Computed values

- Al1 As6 Ga5 (Pm), neutral V_Ga (site 1 of 5), relative to the pure elements, supercell of 24 atoms: DFT-PBEsol (remark: doubtful) E_form 3.2 eV
- orthorhombic BaCl2 (Pnma), (010) surface, 7.1 Å film: DFT-PBE ⟨d_NN⟩ 3.032 Å, film thickness (nucleus to nucleus) 6.884 Å, minimum atomic pair distance r_min 2.964 Å
- Ag1 Li2 (R3m): DFT-PBE (remark: without LO-TO splitting) highest optical phonon frequency at Γ 354 cm-1
- S2 Se1 Sn2 Te1 (P3m1), neutral V_Sn (next to 3 S and 3 Te), relative to the pure elements, supercell of 24 atoms: PBE+D3(BJ) E_form 2.1 eV
- In5AlP6 (P1), neutral Al-on-In antisite (site 3 of 5), 24-atom cell, from the pure elements: PW91 (remark: doubtful: it includes the strain energy of another functional's geometry) E_form -1.1 eV
- C1 Nb2, (100) thin film, ~11 Å thick, outermost Nb replaced by W: DFT-PBEsol ⟨d_NN⟩ 2.122 Å, distance between the outermost atomic planes 9.152 Å, separation between a replacement atom and the closest atom in the rest of the thin film 2.026 Å
- InSe (R3m), sheet, 1 layer: LAK conduction band minimum below the vacuum level 4.0 eV [lab value: InSe (layered, R3m): electron affinity = 4.45 eV (few layers)]
- Al4 Ba1 Ge1 Si3 Zr1 (Pm): MACE-MPA-0 (machine-learned potential) bulk elastic modulus 70 GPa
- Au1 Mg3, (0001) thin film, around 13 Å in thickness: DFT-PBEsol workfunction 3.4 eV
- TaNbN (P3m1), (11-20) surface, 7.8 Å film: MACE-MPA-0 (machine-learned potential) E_surf 2.3 J m-2
- TaW3 (Fm-3m): DFT-PBEsol V/N 16 A^3/atom
- As1 Li6 O8 P1 (Pm): MACE-MPA-0+D3(BJ) (machine-learned potential) bulk elastic modulus 77 GPa
- Al3 B1 N4 (P-6m2): rVV10 V/N 12 A^3/atom
- Al1 Ga1 In1 P3 (P3m1), neutral Al_i, relative to the pure elements, supercell of 24 atoms: DFT-PBEsol (remark: doubtful) E_form 2.9 eV
- Al2 Pd3 (I4/mmm), (110) facet, 6.5 Å thick layer: DFT-PBE E_surf 1.3 J m-2
- As2 Ga1 In4 Sb3 (Cm): DFT-PBEsol V/N 31 A^3/atom